First-principles data

Ga3SiCN3 in Pm was studied in r2SCAN+rVV10, where its CB to CB+1 separation ΔE at the CBM k-point equals 1.78 eV, its minimum energy spacing between the highest and second-highest valence bands near the band edge equals 0.08 eV, its mh* along the lightest direction equals 0.39 mₑ, its highest hole effective mass in any crystal direction equals 2.24 mₑ, its magnitude of the exchange splitting of the valence band edge equals 0.00 eV and its splitting between the top two valence bands at the VBM equals 0.16 eV.
LuGa(BO3)2 in R-3, No. 148 was studied in HSE06 with spin-orbit coupling where it matters, at 300 K, where its HSE06 electron DOS mass equals 0.60 mₑ.
Within r2SCAN, CoIr in I41/amd, No. 141 is found to have a calculated electronic band gap of 0.00 eV.
Within HSE06, Sr2RhO3 in Immm, No. 71 is found to have a calculated smallest valence-to-conduction band separation at the same k-point of 1.41 eV.
Within HSE06, rhombohedral LaWN3 is found to have a calculated electronic band gap of 2.03 eV. Measurements on LaWN3 (R3c) find a band gap of 1.2 eV (powder).
Within r2SCAN, Pd3Ag2S in P4132, No. 213 is found to have a modulus of rigidity of 23 GPa and a Young's modulus E of 66 GPa.
Interstitial H in Ga2BiP in I-42d was studied in the study of a defect (r2SCAN+rVV10, against HSE06's band edges), where its defect formation energy at mid-gap under the most favorable growth conditions equals 1.80 eV.
Within r2SCAN, SrPt3Zn2 in P6/mmm, No. 191 is found to have a formation energy per atom of -0.83 eV atom⁻¹.
Within r2SCAN, Nd5NiS4 in C2/m, No. 12 is found to have a D_calc of 6.27 g/cm³, an E_hull (compound itself excluded from the hull) of 23 meV/atom and a D(EF) of 0.51 per eV per atom.
The (11-20) surface of Sr3SmRhO6 in R-3c was studied in r2SCAN, where its E_surf equals 0.95 J/m².
The (001) surface plane of SrZnAl in C2/m, No. 12 was studied in RPBE (remark: on (001), next to Al and Sr), where its dissociative chemisorption energy of N2 with fragments on neighbouring sites at the RPBE level equals -1.62 eV.
CsTaN2 in I-42d, No. 122 was studied in r2SCAN, where its electronic contribution to the dielectric constant from r2SCAN equals 5.69.
CuAu-ordered CuGaS2 in P-4m2 was studied in r2SCAN, where its magnetic moment per atom equals 0.00 Bohr magnetons per atom.
Within RPBE, the (01-12) surface of NiIrF6 in R-3 (remark: relaxed again to an a axis 6% longer than its try's) is found to have an Ead of H using RPBE of 0.05 eV, an Ead of S using RPBE of 0.099 eV and a hydrogen adsorption energy minus sulfur adsorption energy calculated with the RPBE functional of -0.04 eV.
YNiCu in Pmma was studied in r2SCAN, where its D_calc equals 6.62 g/cm³, its E_hull (compound itself excluded from the hull) equals 23 meV/atom, its energy of cohesion equals 4.50 eV atom⁻¹ and its D(EF) equals 0.68 per eV per atom.
Within r2SCAN+rVV10, anti-Th3P4-type La4Sb3 is found to have a modulus of rigidity of 30 GPa and a Young's modulus E of 77 GPa.